First-principles data

Within GW (G₀W₀@HSE06), CaTe (P6_3/mmc, #194) (1.5 GPa, relaxed from the NiAs prototype) is found to have a calculated bandgap of 3.28 eV. Experimentally, CaTe (Fm-3m) at ambient pressure has an optical gap of 4.1 eV.
Within DFT-HSE06, HfTiP (P4/nmm) is found to have a volume of 15.9 A^3/atom.
Within HISS, B1 InN (+1% strain along [111], no Poisson relaxation) is found to have a calculated bandgap of 1.91 eV. In the lab, InN (phase not stated) shows a band gap of 0.7 eV (298 K, low doping, approximate).
Within HISS+SOC, CuRu4Ta3 (Pmmm, #47) (+3% axial strain in the [001] direction) is found to have a volume of 15.1 A^3/atom.
Within TPSS, SnAu2MgBa (I-4m2, #119) is found to have an average DOS within approximately ±0.2 eV of the Fermi level of 0.526 states/eV per atom.
Within DFT-r2SCAN, BaSr3O8 (Immm) is found to have a calculated density of 4.990 g/cm3, a ⟨dNN⟩ of 1.860 Å, a lattice parameter a of 5.119 Å, a unit-cell edge length b of 6.729 Å, a lattice constant c of 10.21 Å and an average distance from Ba to its 10 nearest neighbors of 2.695 Å.
HfSe2Br2 (C2/m, #12) was studied in HSE06+D3(BJ), where its electron effective mass m* equals 0.46 m_0.
Within r2SCAN+D3(BJ), SrCa3S4 (P4/mmm) (-1.5% uniaxial strain along [110]) is found to have a lowest Γ-point phonon frequency excluding acoustic modes (imaginary reported as negative) of 74.59 cm⁻¹, a mean clamped-ion dielectric constant of 4.562 and a n∞ (orientational average) of 2.136.
Al4NPAs2 (Pm, #6) was studied in MACE-MPA-0 (machine-learned potential), where its elastic Debye temperature θD equals 386.3 K.
Within DFT-PBEsol, Na2AcYSe4 (P2/m) is found to have a harmonic mean of the directional hole effective masses of 0.512 m_0, a Voigt–Reuss–Hill shear modulus of 22.19 GPa, a Hill-averaged Young's modulus of 55.40 GPa, a Voigt-Reuss-Hill Poisson ratio ν_VRH of 0.248 and an aggregate compressional wave velocity VP of 3.589 km/s.
Within DFT-r2SCAN, Mg3ZnTe4 (P-43m) (+3% biaxial strain in the (111) plane) (remark: without LO-TO splitting) is found to have an ω_max(Γ) of 265 cm⁻¹.
MnCoNiZn (F-43m) was studied in HISS, where its average DOS within approximately ±0.2 eV of the Fermi level equals 0.391 states/eV per atom, its spin polarization near EF equals -36.52 % and its largest atomic spin magnetic moment equals 4.222 μB.
Ru2Ge3 (P-4c2, #116) (at 6 GPa) was studied in DFT-PBEsol, where its volume equals 14.6 A^3/atom. Experimentally, Ru2Ge3 (P-4c2) at ambient pressure has a volume of 14.76 Å³/atom (diffraction).
MnSeF (P3m1, #156) (shear strain of +2.25% between the [11-20] and [1-100] directions) was studied in DFT-r2SCAN, where its average DOS within approximately ±0.2 eV of the Fermi level equals 0.327 states/eV per atom, its average electron speed at the Fermi level equals 3.190 10⁵ m/s, its spin polarization near EF equals 99.98 % and its largest atomic spin magnetic moment equals 3.974 μB.
Within DFT-PBEsol, SnNiF6 (R-3, #148) (-3% strain along [0001], no Poisson relaxation) is found to have a net magnetic moment μ of 0.25 μB per atom.
Within DFT-r2SCAN, CuV2Si (P4/mmm, #123) (in the V2CuAl lattice) is found to have a ρλ along the c-axis of 15.68 10⁻¹⁶ Ω m².
Within DFT-HSE06, InAl3Zn2Zr2 (Fmmm, #69) is found to have a volume of 17.7 A^3/atom.
Within DFT-PBEsol, MoGeSi (Fdd2, #43) is found to have a lowest Γ-point phonon frequency excluding acoustic modes (imaginary reported as negative) of 123.6 cm⁻¹.
Within DFT-r2SCAN, Pt2B (P6_3/mmc, #194) ((0001) biaxial strain, ε = +2.25%) is found to have a lattice parameter a of 2.992 Å, a lattice constant c of 10.14 Å, a calculated density of 16.93 g/cm3, a ⟨dNN⟩ of 2.198 Å, a shortest B–neighbor distance in the first coordination shell of 2.198 Å and a distance from B to its farthest first-shell neighbor of 2.198 Å.
Within r2SCAN+D3(BJ), PtAsO2F6 (Cmmm, #65) is found to have a volume of 12.9 A^3/atom.
HgAu2Te2 (Pmmn, #59) was studied in SG4, where its volume equals 24.6 A^3/atom.
SnMgTe2 (P3m1, #156) was studied in SevenNet-l3i5 (machine-learned potential), where its lowest Γ-point phonon frequency excluding acoustic modes (imaginary reported as negative) equals 44.79 cm⁻¹.
RhPdYMg (F-43m, #216) (in the MgYPdAg lattice) was studied in LDA+SOC, where its average DOS within approximately ±0.2 eV of the Fermi level equals 0.498 states/eV per atom and its average electron speed at the Fermi level equals 4.608 10⁵ m/s.
Within DFT-HSE06, GeSi7C2 (R3m) (at 4 GPa) is found to have a volume of 15.8 A^3/atom.
Zn4S3Te (R3m, #160) (-4.5% strain along [0001], no Poisson relaxation) was studied in DFT-r2SCAN (remark: without LO-TO splitting), where its ω_max(Γ) equals 359 cm⁻¹.
In5Ga2As3Bi4 (R3m, #160) was studied in PET-MAD-S 1.6 (machine-learned potential), where its Voigt–Reuss–Hill shear modulus equals 21.21 GPa, its Hill-averaged Young's modulus equals 54.68 GPa, its elastic constant C11 equals 73.00 GPa, its elastic constant C12 equals 28.73 GPa, its elastic constant C13 equals 25.77 GPa and its elastic constant C33 equals 82.12 GPa.
PdSrAs (P6_3/mmc, #194) was studied in GAM, where its enthalpy of formation equals -0.62 eV/atom.
Within HSE12s, Mg4Na2Cs2As3P (I4mm, #107) (at 8 GPa) is found to have a calculated bandgap of 1.69 eV.
CuIrSc2 (Fm-3m, #225) ((110) biaxial strain, ε = +0.8%) was studied in MACE-MPA-0 (machine-learned potential), where its energy difference ΔE with respect to the unstrained lattice equals 1.243 meV atom⁻¹ and its average in-plane stress (tensile positive) equals 1.442 GPa.
BaPd2Ge (R-3m) was studied in DFT-r2SCAN, where its room-temperature resistivity equals 19.5 μΩ cm.
Zn3SSe2 (Imm2, #44) was studied in DFT-PBEsol, where its volume equals 21.3 A^3/atom.
Within BEEF-vdW, Al2Mn2Ge (P-3m1, #164) is found to have an average DOS within approximately ±0.2 eV of the Fermi level of 0.600 states/eV per atom, a spin polarization near EF of 5.65 % and a largest atomic spin magnetic moment of 2.073 μB.